| Formula | Space group | Case | Theory | Remark | Calculated band-gap energy [eV] | lab value |
|---|---|---|---|---|---|---|
| tetragonal MnCoS$_{2}$ (manganese cobalt sulfide) | #115 | - | rev-vdW-DF2 | - | 0.00 | - |
| monoclinic Ba$_{2}$SrWO$_{6}$ (barium strontium tungsten oxide) | #12 | - | r2SCAN0 | - | 5.35 | - |
| orthorhombic Mg$_{5}$BeNiO$_{8}$ (magnesium beryllium nickel oxide) | #71 | - | evGW@r2SCAN | - | 5.22 | - |
| trigonal Al$_{5}$InP$_{2}$As$_{4}$ | #156 | +2% uniaxial strain along [1-100], other dimensions held | r²SCAN | - | 1.11 | - |
| tetragonal BST50 (BaSrTi$_{2}$O$_{6}$) | #123 | +0.8% biaxial strain in the (001) plane | HSE | - | 3.20 | Ba0.5Sr0.5TiO3 (alloy, Pm-3m): optical gap = 3.2 eV (film, spin-coated at 8000 rpm on Si(100), annealed 850 C, reflectance Tauc plot) |
| tetragonal Sn$_{3}$CGe$_{2}$ | #115 | +0.75% uniaxial strain along [001] | HSE | - | 0.00 | - |
| triclinic C$_{6}$H$_{6}$N$_{2}$O$_{2}$Te | #2 | -1% biaxial strain in the (001) plane | DD-r2SCANH | - | 4.13 | - |
| monoclinic MnNiV$_{2}$O$_{7}$ (manganese nickel vanadium oxide) | #5 | -1.5% uniaxial strain along [001] | GGA-PBEsol | not the ground state | 0.00 | - |
| rhombohedral LiAuBr$_{2}$ (lithium gold bromide) | #166 | - | mBEEF | - | 3.27 | - |
| gupeiite (triiron silicide) | - | - | HSEsol | - | 0.00 | band gap = 0 eV (metallic, no gap) |
| trigonal Sr$_{2}$SI$_{2}$ | #164 | - | DD-r2SCANH | - | 4.79 | - |
| monoclinic intermetallic Cu$_{3}$Co$_{4}$Ru | #8 | - | r²SCAN | - | 0.00 | - |
| Y3RhAgPdGa3 | P-6 | +0.75% uniaxial strain along [11-20] | GGA-PBEsol | - | 0.00 | - |
| YSc4InN6 | P2/m | - | HSE | - | 1.56 | - |
| trigonal W$_{2}$CrSe$_{4}$Te$_{2}$ | #156 | at 8 GPa | GW (G0W0 from r2SCAN) | - | 0.68 | - |
| cubic intermetallic TiNb$_{4}$Mo | #216 | - | r²SCAN | - | 0.00 | - |
| tetragonal HfNi$_{4}$S$_{4}$ (hafnium nickel sulfide) | #121 | - | BLYP | - | 0.00 | - |
| hexagonal lanthanum fluoride (LaF$_{3}$) | #194 | +1% uniaxial strain along [0001] | vdW-DF3-opt2 | - | 6.15 | unstrained LaF3 (P-3c1): band gap = 11.2 eV (at an unstated temperature) |
| orthorhombic tungsten disilicide (WSi$_{2}$) | #62 | - | rev-vdW-DF2 | - | 0.00 | WSi2 (hexagonal, P6222): band gap = 0.4 eV (film, from temperature dependence of resistivity, resistivity versus temperature) |
| Rb4KNaLi2Te4 | I-42m | - | GGA-PBEsol | - | 2.07 | - |
| trigonal CaGeSeO$_{6}$ | #149 | - | GGA-PBEsol | - | 2.76 | - |
| monoclinic PdV$_{2}$AsTe | #11 | - | PBEsol+DMFT | - | 0.00 | - |
| tetragonal K$_{2}$TaAlO$_{6}$ (potassium tantalum aluminum oxide) | #139 | - | HSE | - | 0.00 | - |
| XeF2 | I4/mmm | at 4 GPa | B1WC | - | 3.90 | - |
| monoclinic MgHf$_{2}$N (magnesium hafnium nitride) | #12 | - | r²SCAN | - | 0.00 | - |
| monoclinic Ge$_{5}$Si$_{3}$C$_{6}$ | #8 | +2% biaxial strain in the (001) plane, other dimensions held | DFT-LDA | - | 0.00 | - |
| Hf5ZrZn2O2 | Amm2 | at 4 GPa | HSE | - | 0.00 | - |
| monoclinic Cd$_{6}$S$_{2}$SeTe$_{3}$ | #8 | -2% biaxial strain in the (001) plane | mTASK | - | 1.80 | - |
| rhombohedral intermetallic Ni$_{3}$AgCu$_{2}$Al$_{2}$ | #160 | - | HSE | - | 0.00 | - |
| rhombohedral intermetallic Sr$_{2}$CoAl | #160 | on the lattice of Sr2PdAl | HSE | - | 0.00 | - |
| trigonal Sn$_{4}$Si$_{3}$Ge | #156 | +1.5% biaxial strain in the (0001) plane | GGA-PBEsol | - | 0.00 | - |
| tetragonal intermetallic Ti$_{2}$FeCu | #123 | - | PBEsol+SOC | - | 0.00 | - |